Computed values

Formula & Symmetry & Method & V/N [Å^3/atom] & measured \\
\hline
Fe$_2$CoBa$_3$O$_9$ & R$\bar{3}$m, #166 & DFT-r2SCAN & 12.8 & - \\
Li2CrO4 & Fd-3m & DFT-r2SCAN & 9.7 & Li2CrO4 (R-3): volume 12.68 Å³/atom (diffraction) \\
AgS$_3$I & Pmna, #53 & r2SCAN+rVV10 & 25.5 & - \\
Rb2(N3)Br & P4/mbm & r2SCAN+rVV10 & 23.2 & - \\